Calculated properties

| compound | space group | system | theory | remark | result | experiment |
|---|---|---|---|---|---|---|
| Ga4NAs3 | Cm | - | HSE06 | - | atomic volume 20 Å^3/atom | - |
| V | Im-3m | - | LDA | - | highest zone-center phonon frequency of the computed cell 272.2 cm⁻¹; isotropic Poisson ratio (VRH) 0.438; aggregate compressional wave velocity V_P 6.037 km/s; polycrystalline transverse sound velocity 2.009 km/s; Debye temperature derived from elastic moduli 293.0 K | Poisson's ratio 0.36 (commercial-purity metal), longitudinal speed of sound 6 km/s (polycrystal, 293 K), transverse speed of sound 2805 m/s (bcc, polycrystal), Debye temperature 382 K (from the low-temperature heat capacity) |
| monoclinic SnCuYS3 | P2_1/m | - | SG4 | - | formation enthalpy -1.1 eV/atom | - |
| tetragonal InZnSr4 | P4/mmm | uniaxial strain ∥ [001]: -1.2% | r2SCAN | without LO-TO splitting | highest phonon wavenumber at q = 0 (without LO–TO splitting) 112 cm⁻¹ | - |
| MgAu5Al | P4/mmm | - | r2SCAN | - | resistivity ρ at 300 K 8 μΩ cm | - |
| orthorhombic Zn2Ni2CoFe3N2 | Fmmm | - | PBEsol | - | formation enthalpy -0.2 eV/atom | - |
| tetragonal K2TeBr4I2 | I4/m | - | PBEsol | - | m_e* 0.54 m₀ | - |
| Hf2ZrN | Cmmm | - | r2SCAN | without LO-TO splitting | highest phonon wavenumber at q = 0 (without LO–TO splitting) 616 cm⁻¹ | - |
| ZrZnBi | I4/mmm | - | HSE06 | - | near-Fermi-level density of states (DOS, window half-width ≈ 0.2 eV) 0.422 states/eV per atom; modulus of rigidity (Hill average) 38.27 GPa; isotropic Young's modulus in the Voigt–Reuss–Hill (VRH) scheme 96.93 GPa; elastic tensor component C11 99.30 GPa; elastic tensor component C12 52.53 GPa; elastic tensor component C13 45.43 GPa | - |
| La3Rh2In3 | P-62m | - | HSE06 | - | near-Fermi-level density of states (DOS, window half-width ≈ 0.2 eV) 0.577 states/eV per atom | - |
| monoclinic HfS3 | P2_1/m | - | r²SCAN+D3(BJ) | - | atomic volume 20 Å^3/atom | - |
| orthorhombic SnPt3Ti3Si2 | Imm2 | - | AM05 | - | theoretical band gap 0.9 eV | - |
| orthorhombic Si2Te | Cmcm | pressure: 4 GPa | SCAN | - | near-Fermi-level density of states (DOS, window half-width ≈ 0.2 eV) 0.147 states/eV per atom | - |
| Ta2WAl3 | R-3m | - | PBEsol | - | lowest ω_opt(Γ) (< 0 if imaginary) 79.65 cm⁻¹; ρ_ph(300 K) in the ab plane 83.21 μΩ cm; 300 K lattice-scattering resistivity along c 79.53 μΩ cm; λ_e-ph 1.112; electron mean free path at 300 K 1.940 nm | - |
| monoclinic WMoTi4C4 | Pm | ε_biax = -0.75% in the (001) plane | PET-MAD-S 1.6 (machine-learned potential) | - | atomic volume 12 Å^3/atom | - |
| tetragonal ordered Mg0.5Cd0.5Se | I-42d | - | HSE06 | - | theoretical band gap 2.5 eV | - |